Calculated properties

[PET-OMAD-S (machine-learned potential)] Mg-Au compound Mg₅Au (R32), neutral Au_Mg defect (next to 3 Au and 9 Mg), 24-atom cell, Mg-rich: energy of formation = 0.18 eV
[HSE03] magnesium zinc oxide MgZnO₂ (R3m): calculated max. energy gap near E_F = 3.015 eV, calculated energy gap between occupied and unoccupied states = 3.015 eV; vs experimental value: MgZnO2 (alloy, P63mc): band gap 4.5 eV (film)